Calculated properties

Task: estimate the DFT (PBEsol) result for a neutral S vacancy defect in B1 MgS (32 atoms/cell).
Answer: avg. 1NN radial relaxation around the defect (+ outward, − inward) -0.072 Å and largest atomic shift in the host crystal 0.072 Å

Task: estimate the DFT (PBEsol) result for wurtzite ZnTe(11-20) in P63mc, hexagonal (thickness t = 4.3 Å).
Answer: calculated band-gap energy 2.75 eV
When ZnTe (P63mc) is measured, the optical gap is 3.13 eV (nanostructure, 1.5 nm, (11-20) face, UV-Vis absorption).

Q: What does r2SCAN+rVV10 give for a neutral Se vacancy defect (next to 3 Ti) in PtTiSe4 in P-3m1, trigonal (24-atom cell, chemical potentials of the pure elements) (remark: doubtful: it includes the strain energy of another functional's geometry)?
A: The defect formation energy is 2.92 eV.

Q: What does DFT (r2SCAN) give for β-PbO in Pbcm?
A: The reciprocal of the direction-averaged inverse hole effective mass is 2.147 m_e.

Task: estimate the PBEsol+D3(BJ) result for SnGe2(10-11) in P-3m1, trigonal (hydrogen-terminated film, 10.3 Å thick) (remark: doubtful: the gap is so narrow that the bands may be crossed or inverted).
Answer: calculated direct band gap 0.088 eV

Q: What does WC give for CdBa2As2(100) in Cmc21, orthorhombic (thickness t = 6.8 Å)?
A: The electron affinity (EA) is 2.75 eV.

Task: estimate the DFT (LDA) result for a sheet of BiSbSeS2 (remark: doubtful: it includes the strain energy of another functional's geometry).
Answer: ΔEf -0.31 eV atom⁻¹

Q: What does DFT (PBEsol) give for a neutral Zr vacancy defect in ZrHfCN in R3m, rhombohedral (28 atoms/cell)?
A: The avg. 1NN radial relaxation around the defect (+ outward, − inward) is 0.105 Å and the largest atomic shift in the host crystal is 0.123 Å.

Task: estimate the DFT (r2SCAN) result for Ga3AsSb2(110) in Cmc21, orthorhombic (thickness t = 8.3 Å).
Answer: E_vac − E_VBM 5.06 eV

Q: What does PET-OMat-S (machine-learned potential) give for neutral antisite Hg on the Cd sublattice in ordered Cd0.5Hg0.5Te in P3m1, trigonal (36-atom cell, chemical potentials of the pure elements)?
A: The defect formation energy is 0.61 eV.

Q: What does DFT (LDA) give for a neutral Ba vacancy defect in BaS3 in P-421m, tetragonal (S-rich case, periodic cell with 32 atoms) (remark: doubtful: it includes the strain energy of another functional's geometry)?
A: The defect formation energy is 1.31 eV.

Task: estimate the PBE+D3(BJ) result for a neutral Se vacancy defect (next to 2 Mo and 1 Nb) in ordered NbW0.5Mo0.5Se4 in Pmm2, orthorhombic (24 atoms/cell).
Answer: density of electronic states g(E) within roughly 0.4 eV on either side of the Fermi level 0.470 states/eV per atom

Task: estimate the DFT (LDA) result for MnTe(11-20) in P63/mmc, hexagonal (thickness t = 6.1 Å).
Answer: average nearest-neighbor distance 2.536 Å, height difference between the highest and lowest nuclei in the film 4.263 Å and smallest interatomic separation 2.505 Å

Q: What does DFT (LDA) give for Al2GaSb3(11-20) in P3m1, trigonal (thickness t = 8.8 Å) (remark: doubtful: it includes the strain energy of another functional's geometry)?
A: The surface energy per unit area is 0.69 J/m².

Task: estimate the DFT (r2SCAN) result for NiCoSi2 in Pmm2, orthorhombic.
Answer: net spin moment 0.12 μ_B/atom

Task: estimate the r2SCAN+rVV10 result for HfZrSn2Se8 in C2.
Answer: conduction-band effective mass 0.60 m_e